{"compound": "TiMo", "space_group": "Cmmm, #65", "system": "-0.5% uniaxial strain along [010]", "method": "LDA", "remark": "without LO-TO splitting", "highest optical phonon frequency at Γ [1/cm]": 244}
{"compound": "RuIr3O8", "space_group": "R-3", "method": "MACE-MPA-0 (machine-learned potential)", "remark": "without LO-TO splitting", "highest optical phonon frequency at Γ [1/cm]": 558}
{"compound": "WMoO4", "space_group": "Cmmm, #65", "system": "+1.5% uniaxial strain along [010], other dimensions held", "method": "PBE", "remark": "without LO-TO splitting", "highest optical phonon frequency at Γ [1/cm]": 693}
{"compound": "Sn3Ge", "space_group": "P-4m2, #115", "system": "-1.6% biaxial strain in the (001) plane", "method": "PBE", "remark": "without LO-TO splitting", "highest optical phonon frequency at Γ [1/cm]": 203}
{"compound": "BaTiCO", "space_group": "P3m1, #156", "method": "PBEsol", "remark": "without LO-TO splitting", "highest optical phonon frequency at Γ [1/cm]": 636}
{"compound": "La2RuAlO6", "space_group": "P4/mmm", "method": "SevenNet-0 (machine-learned potential)", "remark": "without LO-TO splitting", "highest optical phonon frequency at Γ [1/cm]": 724}
{"compound": "MoRu", "space_group": "P-6m2", "system": "at 7.5 GPa", "method": "PET-OMat-S (machine-learned potential)", "remark": "without LO-TO splitting", "highest optical phonon frequency at Γ [1/cm]": 192}
{"compound": "Hg2SeTe", "space_group": "P3m1, #156", "method": "PBEsol", "remark": "without LO-TO splitting", "highest optical phonon frequency at Γ [1/cm]": 161}
{"compound": "CdGa2S4 (cadmium thiogallate)", "space_group": "Fd-3m, #227", "observed": "CdGa2S4 (I-4): highest zone-centre phonon = 363 cm⁻¹ (single crystal, room-temperature Raman)", "method": "PBEsol", "remark": "without LO-TO splitting", "highest optical phonon frequency at Γ [1/cm]": 391}
{"compound": "HfIrSi2", "space_group": "Pmn2_1, #31", "method": "PET-MAD-S 1.6 (machine-learned potential)", "remark": "without LO-TO splitting", "highest optical phonon frequency at Γ [1/cm]": 389}
{"compound": "In2ScAl2N5", "space_group": "R3m", "method": "PET-OMat-S (machine-learned potential)", "remark": "without LO-TO splitting", "highest optical phonon frequency at Γ [1/cm]": 770}
{"compound": "AlBAs2", "space_group": "R3m", "system": "+3% uniaxial strain along [0001]", "method": "LDA", "remark": "without LO-TO splitting", "highest optical phonon frequency at Γ [1/cm]": 606}
{"compound": "HgMgS2", "space_group": "P3m1, #156", "method": "PET-OMat-S (machine-learned potential)", "remark": "without LO-TO splitting", "highest optical phonon frequency at Γ [1/cm]": 313}
{"compound": "ZrNbSi2", "space_group": "Pmmm, #47", "system": "at 2.5 GPa", "method": "PET-OMAD-S (machine-learned potential)", "remark": "without LO-TO splitting", "highest optical phonon frequency at Γ [1/cm]": 405}
{"compound": "AgNiAl2", "space_group": "R3m, #160", "method": "PET-OMat-S (machine-learned potential)", "remark": "without LO-TO splitting", "highest optical phonon frequency at Γ [1/cm]": 346}
{"compound": "GaAlNP", "space_group": "P3m1", "method": "PBEsol", "remark": "without LO-TO splitting", "highest optical phonon frequency at Γ [1/cm]": 543}
{"compound": "rhombohedral silver bismuth selenide", "space_group": "R-3m, #166", "system": "+3.6% uniaxial strain along [11-20]", "method": "MACE-MPA-0 (machine-learned potential)", "remark": "without LO-TO splitting", "highest optical phonon frequency at Γ [1/cm]": 145}
{"compound": "Li3Co2AuO6", "space_group": "C2/m, #12", "method": "SevenNet-0 (machine-learned potential)", "remark": "doubtful: it relaxed to a cell whose proportions differ from the given one's by over 8%; without LO-TO splitting", "highest optical phonon frequency at Γ [1/cm]": 574}
{"compound": "GaSbSe2Te", "system": "2D slab, +3% biaxial strain in its plane", "method": "LDA", "remark": "without LO-TO splitting", "highest optical phonon frequency at Γ [1/cm]": 207}
{"compound": "PbGeSi2O8", "space_group": "C2/m", "method": "PBEsol", "remark": "without LO-TO splitting", "highest optical phonon frequency at Γ [1/cm]": 811}
{"compound": "CaAl2TiO6", "space_group": "P4/mmm, #123", "method": "rigid-ion Morse (force field)", "remark": "without LO-TO splitting", "highest optical phonon frequency at Γ [1/cm]": 866}
{"compound": "CuPt-type InGaAs2", "method": "r2SCAN", "remark": "without LO-TO splitting", "highest optical phonon frequency at Γ [1/cm]": 248}
{"compound": "SiGe", "space_group": "P3m1", "observed": "Si0.5Ge0.5 (diamond-type random alloy, Fd-3m): highest zone-centre phonon = 490 cm⁻¹ (film, 300 K, Raman scattering)", "method": "rev-vdW-DF2", "remark": "without LO-TO splitting", "highest optical phonon frequency at Γ [1/cm]": 480}
{"compound": "WO3", "space_group": "Pm-3m", "system": "+3% biaxial strain in the (001) plane", "method": "PET-OMat-S (machine-learned potential)", "remark": "without LO-TO splitting", "highest optical phonon frequency at Γ [1/cm]": 604}